Within DFT-PBE, ZrFe6Ga6 (Immm) is found to have a lattice constant a of 4.987 Å, a lattice constant b of 8.429 Å and a lattice constant c of 8.574 Å.
Experimentally, BaFe2As2 (I4/mmm) has a = 3.957, c = 12.969 Å (tetragonal, 175 K). tetragonal BaFe2As2 (I4/mmm) was studied in DFT-PBE (remark: doubtful), where its lattice constant a equals 3.971 Å, its lattice constant c equals 12.62 Å, its density equals 6.652 g/cm³, its mean distance to the nearest neighbour equals 2.541 Å, its shortest distance from As to its first shell of neighbours equals 2.321 Å and its longest distance from As to its first shell of neighbours equals 2.321 Å.
Within PBE+D3(BJ), GaAl2BN4 (Cm) is found to have a lattice constant a of 10.53 Å, a lattice constant b of 2.816 Å, a lattice constant c of 5.107 Å, a density of 4.184 g/cm³, a mean distance to the nearest neighbour of 1.748 Å and a β of the conventional cell of 93.33 °.
In the lab, LiNbO2 (P63/mmc) shows a = 2.9, c = 10.46 Å (experimental value quoted from earlier work). Within DFT-PBEsol, lithium niobite (LiNbO2) is found to have a lattice constant a of 2.891 Å, a lattice constant c of 10.39 Å, a density of 5.821 g/cm³, a mean distance to the nearest neighbour of 2.110 Å, a shortest distance from Li to its first shell of neighbours of 2.105 Å and a longest distance from Li to its first shell of neighbours of 2.105 Å.